Calculated properties

formula & symmetry & case & functional & remark & result & measured \\
\hline
Ni2PTe2 & P63/mmc & - & rVV10 & - & elastic stiffness coefficient c33 37.24 GPa; elastic stiffness coefficient c44 5.23 GPa; Poisson's ratio (Hill) 0.410 & - \\
(10-10) ZnK4Sb2 surface & No. 166 & thickness t = 8.6 Å & DFT (LDA) & - & calculated minimum direct band gap 0.364 eV & - \\
Pd9Zr2Mg & No. 123 & neutral Zr-on-Pd antisite defect (Zr_Pd) (site 3 of 4), supercell of 24 atoms & r2SCAN-L & - & near-Fermi-level density of states (DOS, window half-width ≈ 0.4 eV) 0.451 states/eV per atom & - \\
HgNa2Se2 & No. 139 & Pb incorporated on the Na sublattice (Pb_Na), 1 of 10 replaced & DFT-r2SCAN & - & calculated largest spacing between adjacent energy levels near the Fermi level 0.850 eV; calculated HOMO-LUMO energy gap ΔEHL 0.193 eV & - \\
(11-20) CuAg6 surface & No. 166 & thickness t = 4.3 Å & HISS & - & calculated bandgap energy 0.0 eV & - \\
TaZrC2 & No. 156 & Pb incorporated on the Ta sublattice (Pb_Ta) (site 2 of 3), 1 of 9 replaced & SG4 & doubtful: it includes the strain energy of another functional's geometry & energy of substitution 7.8 eV & - \\
Sn3Ge4Si5 & No. 6 & B incorporated on the Si sublattice (B_Si) (site 3 of 5), 1 of 10 replaced & PET-OMat-S (machine-learned potential) & - & energy of substitution 1.0 eV & - \\
GaCuAu2Sc4 & No. 166 & Zn incorporated on the Ga sublattice (Zn_Ga), 1 of 4 replaced & DFT-PBEsol & - & near-Fermi-level density of states (DOS, window half-width ≈ 0.4 eV) 0.812 states/eV per atom & - \\
wurtzite MgTe & - & Hf incorporated on the Mg sublattice (Hf_Mg), 1 of 18 replaced & DFT-HSE06 & - & a-axis lattice constant 4.589 angstrom; unit-cell edge length c 7.451 angstrom; ⟨d⟩ from the doped site to its 4 NNs 2.858 angstrom; volumetric strain based on volume per atom 0.591 % & - \\
(11-20) CuYbSb surface & No. 186 & thickness t = 6.7 Å & DFT-PBEsol & - & E_surf 1.1 J/m^2 & - \\
Ti3Ni4Si4 & C2/m & Hf substituting for Ti (6-fold site), 1 in 9 & DFT-r2SCAN & - & energy of substitution -0.4 eV & - \\
Au2V & No. 63 & - & DFT-PBEsol & - & atomic volume 16 Å^3/atom & volume 15.93 Å³/atom (diffraction) \\
(100) GaPd2Ba surface & No. 59 & thickness t = 8.7 Å & DFT-PBEsol & - & work function φ 3.2 eV & - \\
AlGaIn2As4 & No. 115 & neutral Ga vacancy (V_Ga), supercell of 32 atoms & DFT-r2SCAN & - & mean outward relaxation of the nearest neighbours around the defect -0.170 angstrom; largest atomic shift in the host crystal 0.198 angstrom & - \\
ZnTe2V2O10 & No. 2 & neutral O vacancy (Vac_O) (site 1 of 5), supercell of 30 atoms & DFT-HSE06 & doubtful: differences from other cells or methods may come from unequal k-meshes, smearings or other settings & largest local spin magnetic moment μ_spin 0.785 μ_B & - \\
(110) TiGeO4 surface & No. 12 & thickness t = 7.0 Å & DFT-HSE06 & - & calculated bandgap energy 4.6 eV & - \\
ZrCuGe & P4/nmm & (001) surface, 6.7 Å film & DFT-r2SCAN & - & E_surf 2.0 J/m^2 & - \\
Al7Au2Sr3 & No. 12 & - & DFT-PBEsol & - & near-Fermi-level density of states (DOS, window half-width ≈ 0.4 eV) 0.427 states/eV per atom & - \\
MgLaPt4Al2 & R-3m & neutral La-on-Mg antisite, 32-atom cell, from the pure elements & PET-OMAD-S (machine-learned potential) & - & energy of formation 2.0 eV & - \\
BaCa2LaAg4 & R-3m & neutral Ca-on-La antisite, 32-atom cell & DFT-HSE06 & - & near-Fermi-level density of states (DOS, window half-width ≈ 0.4 eV) 0.594 states/eV per atom & - \\
Ta2TiMgO8 & No. 5 & neutral Ta vacancy (V_Ta) (8-fold site), supercell of 48 atoms & mTASK & - & net spin magnetisation per cell 1 μ_B; largest local spin magnetic moment μ_spin 0.741 μ_B & - \\
BiIn2AgTe2 & No. 119 & - & DFT (LDA) & - & atomic volume 34 Å^3/atom & - \\
(001) AlCuNi surface & No. 63 & thickness t = 9.5 Å & HSE12s & - & calculated bandgap energy 0.0 eV & - \\
Ta2Nb2VN5 & P-6m2 & neutral V-on-Ta antisite, 40-atom cell & DFT-r2SCAN & - & mean outward relaxation of the nearest neighbours around the defect -0.026 angstrom; largest atomic shift in the host crystal 0.047 angstrom & - \\